We ran r²SCAN+SOC on monoclinic Al$_{4}$Se$_{3}$S$_{2}$ (space group C2/m, No. 12) and found that its ΔE$_{f}$ is -0.81 eV per atom.
We ran SOGGA11 on wurtzite MgSe (space group P63mc) (+2.4% biaxial strain in the (10-10) plane) and found that its mean atomic volume is 28.1 A^3/atom.
When tetragonal Ge$_{3}$Si$_{11}$ (space group I$\bar{4}$m2, No. 119) is calculated with PET-OMat-S (machine-learned potential), the Hill-averaged shear modulus G$_{H}$ is 57.59 GPa, the Hill-averaged Young's modulus is 139.6 GPa, the elastic tensor component C$_{11}$ is 166.4 GPa, the elastic tensor component C$_{12}$ is 25.31 GPa, the elastic tensor component C$_{13}$ is 51.62 GPa and the elastic tensor component C$_{33}$ is 138.2 GPa.
We ran r²SCAN on Sc2TaNbGe2 (space group P-4m2) and found that its mean atomic volume is 19.0 A^3/atom.
When NiPd3In2 (space group P-3m1) is calculated with r²SCAN, the ΔE$_{f}$ is -0.38 eV per atom.
When trigonal Lu$_{3}$Ag$_{2}$Al (space group P$\bar{3}$m1, No. 164) is calculated with HSE06, the DOS within ~0.2 eV of E$_{F}$ is 0.530 states/eV per atom.
We ran GW (G0W0 from HSE06) on tetragonal Rb$_{5}$LiSOTe (space group P4mm, No. 99) and found that its calculated band gap is 3.14 eV.
When triclinic Zn$_{3}$CdSb$_{4}$P$_{4}$ (space group P1, No. 1) is calculated with r²SCAN (remark: doubtful: the gap is so narrow that the bands may be crossed or inverted), the calculated band gap is 0.09 eV.
We ran EAM (force field) on orthorhombic WCu$_{3}$ (space group Pmm2, No. 25) and found that its mean atomic volume is 13.4 A^3/atom.
We ran HISS on Sc3AlO (space group Pmmm) (on the lattice of Sc3InO) and found that its DOS within ~0.2 eV of E$_{F}$ is 0.406 states/eV per atom.
We ran PBEsol on trigonal PtPd$_{2}$ (space group P$\bar{3}$m1, No. 164) (+3% (0001) biaxial strain) and found that its DOS within ~0.2 eV of E$_{F}$ is 1.878 states/eV per atom, its average Fermi velocity is 3.118 10⁵ m/s, its strain energy is 25.79 meV/atom and its average in-plane stress (tensile positive) is 8.966 GPa.
When rock salt AlP (space group Fm$\bar{3}$m, No. 225) is calculated with r²SCAN-L, the ΔE$_{f}$ is -0.37 eV per atom. In the lab, AlP (F-43m) shows a formation enthalpy of -166.5 kJ/mol, or -0.8628 eV/atom (single crystal, 298 K).
When orthorhombic Y$_{2}$AlSi$_{2}$ (space group Immm, No. 71) is calculated with optB88-vdW, the ΔE$_{f}$ is -0.74 eV per atom.
We ran r²SCAN+rVV10+SOC on β-WSi$_{2}$ (-0.5% axial strain in the [1$\bar{1}$00] direction) (remark: doubtful: the gap is so narrow that the bands may be crossed or inverted) and found that its calculated band gap is 0.11 eV. As measured, WSi2 (hexagonal, P6222) has a band gap of 0.4 eV (film, thermal gap from intrinsic region above 800 K, metastable phase, sheet resistivity vs temperature).
We ran HSEsol on tetragonal RbScO$_{2}$ (space group I$\bar{4}$2d, No. 122) and found that its mean atomic volume is 18.6 A^3/atom. Experiment gives RbScO2 (P63/mmc) a volume of 14.63 Å³/atom (diffraction).
When β-cristobalite SiO$_{2}$ (space group I$\bar{4}$2d, No. 122) is calculated with PBEsol, the mean atomic volume is 15.2 A^3/atom. Experiment gives SiO2 (P3121) a volume of 12.56 Å³/atom (diffraction).